CePd2Si2 in I4/mmm | PW91 (remark: doubtful) | density of states within about 0.2 eV of the Fermi level 1.099 states/eV per atom | spin polarisation near the Fermi level 24.28 %
zirconium orthogermanate (ZrGeO₄) in R3̄m, +3.6% shear strain between [1-100] and [0001] | r2SCAN | energy relative to the unstrained cell 1.633 meV/atom | shear stress 0.559 GPa
NiCu₂Zn in P4/mmm, +1% biaxial strain in the (001) plane | PET-MAD-S 1.6 (machine-learned potential) | energy relative to the unstrained cell 1.364 meV/atom | mean in-plane stress, positive in tension 1.807 GPa
Au₃Sb in Pmm2 | optB88-vdW (remark: doubtful: it includes the strain energy of another functional's geometry) | energy of formation 0.11 eV per atom
Pt₇FeNi₈ in Fmmm, on the lattice of Mn7FeNi8 | PBE | mean distance to the nearest neighbour 2.469 Å | mean distance from the Pt site to its 14 nearest neighbours 2.698 Å
ordered InP₀.₅As₀.₅ in P3m1, -1.5% uniaxial strain along [0001] | GW (G₀W₀@PBE) | calculated smallest direct gap 0.688 eV
14H-carborundum, -0.75% biaxial strain in the (10-10) plane | GFN1-xTB (tight binding) | energy relative to the unstrained cell 1.830 meV/atom | mean in-plane stress, positive in tension -3.480 GPa
cubic double perovskite barium yttrium niobate | PBE0@PBE | calculated smallest direct gap 5.523 eV [experiment: band gap 3.8 eV (powder, diffuse reflectance)]
TaSi2 in P6/mmm | PBEsol | volume 14.4 Å³ per atom [experiment: TaSi2 (P6422): volume 14.47 Å³/atom (diffraction)]
orthorhombic strontium dihydride | PBEsol | calculated band gap 2.85 eV
MnFeCoNi in P2/m, -2.25% biaxial strain in the (001) plane | PBE (remark: doubtful) | energy relative to the unstrained cell 9.598 meV/atom
manganese mononitride (MnN) in Fm3̄m | AM05 | net moment 1.33 μB per atom
Y₂Ru₂GeSi in Pmn2₁ | LDA | density of states within about 0.4 eV of the Fermi level 0.685 states/eV per atom
BeCd2Te3 in P3m1 | PBEsol | volume 30.1 Å³ per atom
W₂MoS₉ in Cmmm, at 1 GPa | r2SCAN | volume 27.3 Å³ per atom
SmPd₂Ga₂ in I4/mmm | PBE | energy of formation -0.74 eV per atom
WTiO₄ in Cmmm | PBEsol | density of states within about 0.2 eV of the Fermi level 0.586 states/eV per atom
MoW₂NbC₄ in Pmm2 | PBE | energy of formation -0.20 eV per atom
VCoSi in F4̄3m | PBEsol (remark: doubtful: it includes the strain energy of another functional's geometry) | energy of formation -0.60 eV per atom
low cristobalite (silicon dioxide) | LDA | mean electronic relative permittivity 2.271 | long-wavelength refractive index (mean over directions) 1.507 | birefringence (extraordinary less ordinary index) -0.004 [experiment: electronic permittivity 2.21 (in the basal plane), refractive index 1.48 (low (α) cristobalite, at 589 nm, mean index), size of the birefringence 0.003 (β-cristobalite (low), at 589 nm)]
B2 FeCo in Pm-3m | PBEsol | density of states within about 0.2 eV of the Fermi level 0.751 states/eV per atom | mean Fermi velocity 3.419 10⁵ m/s | spin polarisation near the Fermi level -62.21 % | largest spin moment on one atom 2.754 μB [experiment: ordered moment 2.9 μB (for Fe)]
KLiTa₂O₆ in R32 | PBEsol | volume 12.0 Å³ per atom
Y₃Sc₂GaN₆ in P3m1 | PBE | hole mass (harmonic mean over directions) 0.535 m_e
germanium(II) sulfide (GeS), nanosheet | PBE (remark: doubtful: it relaxed to a cell whose proportions differ from the given one's by over 8%) | electron affinity 3.46 eV